First-principles data

trigonal Ga₅Al₃P₈ (P3m1, no. 156) by PBEsol -> harmonic mean of the directional hole effective masses 0.310 m₀, isotropic shear modulus μ (Hill approximation) 48.78 GPa, VRH-averaged elastic modulus E 123.0 GPa, c11 157.3 GPa, c12 56.44 GPa
tetragonal ZnAl₂Te₄ (I4̄, no. 82) by HSE06 (remark: doubtful: it includes the strain energy of another functional's geometry) -> E_form -0.60 eV atom⁻¹
Au4Si (I-42m), -3% uniaxial strain along [110] by r²SCAN -> mean density of states in a window of roughly ±0.2 eV centred on EF 0.107 states/eV per atom, elastic strain energy 1.657 meV/atom, uniaxial stress (+ tensile, − compressive) -1.280 GPa
tetragonal GaAsSiO (P4/nmm, no. 129) by AM05 -> theoretical bandgap 0.00 eV
AlB2-type YSi₂, +3.6% uniaxial strain parallel to [11̄00] by r2SCAN+rVV10 (remark: doubtful) -> elastic strain energy -8.723 meV/atom
orthorhombic BaCu₃O₄ (Cmmm, no. 65), +1.5% uniaxial strain parallel to [001] by CHGNet 0.3.0 (machine-learned potential) -> atomic volume 15.4 Å3/atom [observed: unstrained BaCu3O4 (Cmmm): volume 14.97 Å³/atom (diffraction)]
tetragonal MgZnO₂ (P4/mmm, no. 123), +0.5% uniaxial strain parallel to [110] by SCAN+rVV10 -> atomic volume 9.4 Å3/atom
HfTiSe2Te2 (P2/m) by optB88-vdW -> compression modulus 31 GPa